Simulation summary

Formula & Space group & System & Method & Remark & Result & experiment \\
\hline
VGaF6 & R-3 & - & r2SCAN & without LO-TO splitting & highest zone-center phonon 650 cm-1 & - \\
cubic KTaO$_3$ & - & +2.4% [001] uniaxial strain & QSGW & - & calculated smallest direct gap 5.234 eV & unstrained KTaO3 (Pm-3m): smallest direct gap 4.15 eV (295 K, spectroscopic ellipsometry) \\
Sr$_2$SnPbSi & Pm & using the Sr$_2$SnSiGe cell parameters & HSE06 & - & density of states within about 0.2 eV of the Fermi level 0.265 states/eV per atom & - \\
Ga$_2$Al$_2$N$_3$P & P3m1 & pressurized to 5 GPa & HSE06 & - & lowest optical phonon at the zone centre (negative if imaginary) 79.14 cm⁻¹ & - \\
CaZn$_2$La & Fm$\bar{3}$m & - & HISS & - & volume 26 Å³/atom & - \\
Ag$_2$CdZrS$_4$ & I$\bar{4}$2m & - & WC & - & calculated band gap 1.2 eV & - \\
HgSc₂Se₂Te₂ & C2 & ε_biax = +3% in the (001) plane, all other strains zero & r2SCAN & - & calculated smallest direct gap 1.534 eV & - \\
NiIr$_5$ & P$\bar{6}$m2 & - & vdW-DF-cx & - & volume 14 Å³/atom & - \\
Li2CaPbBr6 & R3 & - & r2SCAN & - & volume 29 Å³/atom & - \\
Y$_6$C$_3$Se$_2$S & C2/m & pressurized to 1.5 GPa & MACE-MPA-0 (machine-learned potential) & - & volume 20 Å³/atom & - \\
CdNbPt$_2$ & P4/mmm & - & PBEsol & - & formation energy -0.6 eV/atom & - \\
orthorhombic CsPbBr$_3$ & - & +0.8% [010] uniaxial strain & r2SCAN & - & lowest optical phonon at the zone centre (negative if imaginary) 19.15 cm⁻¹; mean electronic relative permittivity 3.632; long-wavelength refractive index (mean over directions) 1.906 & - \\
AgSbSn & Pmc2$_1$ & - & PBEsol & - & calculated band gap 0.0 eV & - \\
MoPtAl2 & P4/mmm & on the lattice of MoCuAl2 & r²SCAN+SOC & - & density of states within about 0.2 eV of the Fermi level 0.648 states/eV per atom & - \\
ScIn2GaO6 & P-6m2 & - & r2SCAN & - & lattice constant a 3.389 Å; lattice constant c 12.23 Å; density 6.012 g/cm³; mean distance to the nearest neighbour 2.032 Å & - \\
Ga$_2$S$_5$ & C2/m & - & r²SCAN+D3(BJ) & - & mean distance from S to its nearest neighbour 2.294 Å & - \\